Calculated properties

Formula; Symmetry; Method; Direction-averaged Drude plasma frequency [eV]; Orientation-averaged ρλ product [10⁻¹⁶ Ω m²]; experiment
fcc iridium; #225; RPBE; 10.30; 3.756; Ir (Fm-3m): product of resistivity and mean free path 3.8 10⁻¹⁶ Ω m² (film, 295 K, by Fuchs' model, Fuchs-Sondheimer fit of resistivity against thickness)